First-principles data

Within r²SCAN with spin–orbit coupling, α-SnSe (space group Pnma) is found to have a r2SCAN gap with the coupling of 0.86 eV. In experiments on SnSe (Pnma), the band gap is 0.99 eV (orthorhombic (GeS-type, Pnma), single crystal, 20 K, x-polarised optical absorption).
Within r²SCAN with spin–orbit coupling, K2CeCl8 (space group C2/m) is found to have a r2SCAN gap with the coupling of 1.46 eV.
Within r²SCAN with spin–orbit coupling, monoclinic Br3 F2 H1 Rb6 (space group C2/m) is found to have a r2SCAN gap with the coupling of 4.22 eV.
Within r²SCAN with spin–orbit coupling, rhombohedral B6 In4 O15 (space group R3) is found to have a r2SCAN gap with the coupling of 4.05 eV.
Within r²SCAN with spin–orbit coupling, rhombohedral CaInF3 (calcium indium fluoride) (space group R3m) is found to have a r2SCAN gap with the coupling of 3.41 eV.
Within r²SCAN with spin–orbit coupling, orthorhombic BaIn2Te4 (barium indium telluride) (space group Cccm) is found to have a r2SCAN gap with the coupling of 1.07 eV.
cubic double perovskite Sr2AlTaO6 was studied in r²SCAN with spin–orbit coupling, where its r2SCAN gap with the coupling equals 4.07 eV.
monoclinic Ge2 Mg1 O8 Sr3 (space group C2/c) was studied in r²SCAN with spin–orbit coupling, where its r2SCAN gap with the coupling equals 4.62 eV.
Within r²SCAN with spin–orbit coupling, rhombohedral ZnZrO3 (zinc zirconium oxide) (space group R-3c) is found to have a r2SCAN gap with the coupling of 4.22 eV.
Within r²SCAN with spin–orbit coupling, monoclinic ZnAlF5 (zinc aluminum fluoride) (space group C2/c) is found to have a r2SCAN gap with the coupling of 6.22 eV.
Within r²SCAN with spin–orbit coupling, Rb2Y2TeS3 (space group P3m1) is found to have a r2SCAN gap with the coupling of 1.09 eV.
monoclinic Al1 H1 S2 (space group Pm) was studied in r²SCAN with spin–orbit coupling, where its r2SCAN gap with the coupling equals 4.02 eV.